Q: What does MACE-MPA-0 (machine-learned potential) give for cubic BaSnO3 (Pm-3m, cubic)?
A: The bulk modulus is 133 GPa.
In experiments on BaSnO3 (Pm-3m), the bulk modulus is 145.87 GPa (ceramic, 298 K, 95% dense, derived from measured E and G).

Task: estimate the PET-OMat-S (machine-learned potential) result for Ti2Co2GeSi (P-6).
Answer: bulk modulus 171 GPa

Q: What does revPBE give for Au4NBr (P-43m, cubic)?
A: The bulk modulus is 44 GPa.

Q: What does SevenNet-l3i5 (machine-learned potential) give for Sc2InGaO6 (R3, rhombohedral)?
A: The bulk modulus is 168 GPa.

Q: What does SevenNet-l3i5 (machine-learned potential) give for V2MnFe (P4/mmm)?
A: The bulk modulus is 246 GPa.

Q: What does PW91 give for Al3NP2 (I-4m2)?
A: The bulk modulus is 100 GPa.

Q: What does GFN1-xTB (tight binding) give for hexagonal-diamond Ge (P63/mmc)?
A: The bulk modulus is 70 GPa.
When Ge (Fd-3m) is measured, the bulk modulus is 77.2 GPa (isothermal).

Q: What does EAM (force field) give for Co3Pt2Ni3 (P-4m2, tetragonal)?
A: The bulk modulus is 200 GPa.

Q: What does MACE-MPA-0 (machine-learned potential) give for CaF2-type CoSi2?
A: The bulk modulus is 194 GPa.
As measured, CoSi2 (Fm-3m) has a bulk modulus of 158 GPa (298 K, 660 A film on Si(100), from fitted C11 and C12, Brillouin scattering).

Task: estimate the MACE-MPA-0 (machine-learned potential) result for Cd2TiGeO6 (R3, rhombohedral).
Answer: bulk modulus 144 GPa

Q: What does r²SCAN give for TaTe4 (P4/mcc, tetragonal)?
A: The bulk modulus is 38 GPa.

Task: estimate the GGA-PBE result for Li2SnTeO6 (R3, rhombohedral).
Answer: bulk modulus 125 GPa

Task: estimate the GGA-PBE result for KScPBr (R3m, rhombohedral).
Answer: bulk modulus 34 GPa

Task: estimate the SevenNet-l3i5 (machine-learned potential) result for GaSbTe3 (Cc, monoclinic).
Answer: bulk modulus 13 GPa

Task: estimate the PET-OMat-S (machine-learned potential) result for Zr2AgC (P63/mmc).
Answer: bulk modulus 110 GPa

Q: What does GGA-PBEsol give for GeSi4C5 (I-4m2, tetragonal)?
A: The bulk modulus is 215 GPa.

Task: estimate the vdW-DF result for LiRhIn2 (Fm-3m).
Answer: bulk modulus 72 GPa

Q: What does GGA-PBE give for ScInN2 (P4/mmm, tetragonal)?
A: The bulk modulus is 172 GPa.

Task: estimate the LDA result for CsCl-type RuAl.
Answer: bulk modulus 232 GPa
As measured, it has a bulk modulus of 208 GPa (polycrystal, experimental column of Table 8).

Task: estimate the SevenNet-0 (machine-learned potential) result for Co3Fe (Pm-3m, cubic).
Answer: bulk modulus 200 GPa

Task: estimate the MACE-MPA-0 (machine-learned potential) result for Nd2TiAlO6 (P4/mmm, tetragonal) (remark: not the ground state).
Answer: bulk modulus 188 GPa

Q: What does GGA-PBE give for Ga3PAs2 (P3m1, trigonal)?
A: The bulk modulus is 65 GPa.

Q: What does GGA-PBE give for galena (PbS) (Fm-3m, cubic) (started as R3m)?
A: The bulk modulus is 55 GPa.
Measurements on PbS (Fm-3m) find a bulk modulus of 51 GPa (alpha, rock salt (B1), angle-dispersive powder XRD in DAC).

Q: What does PET-OMat-S (machine-learned potential) give for SnC8Si (Cm, monoclinic)?
A: The bulk modulus is 261 GPa.

Q: What does GGA-PBEsol give for In2PAs (P3m1, trigonal)?
A: The bulk modulus is 57 GPa.

Task: estimate the MACE-MPA-0 (machine-learned potential) result for MgGeSn2O6 (R3, rhombohedral).
Answer: bulk modulus 126 GPa

Q: What does GGA-PBE give for B3NP2 (P3m1, trigonal)?
A: The bulk modulus is 190 GPa.

Q: What does MACE-MPA-0 (machine-learned potential) give for Cu5CdO6 (Cm, monoclinic)?
A: The bulk modulus is 50 GPa.

Q: What does GGA-PBEsol give for Cd2SSe (P4/mmm, tetragonal)?
A: The bulk modulus is 77 GPa.

Q: What does GGA-PBE give for InAl3O6 (R3, rhombohedral)?
A: The bulk modulus is 200 GPa.

Task: estimate the MACE-MPA-0 (machine-learned potential) result for In2Ga3P5 (R3m, rhombohedral).
Answer: bulk modulus 72 GPa

Q: What does PET-OMat-S (machine-learned potential) give for wurtzite CdTe (P63mc) (started as wurtzite)?
A: The bulk modulus is 32 GPa.
When CdTe (4-coordinated) is measured, the bulk modulus is 42 GPa.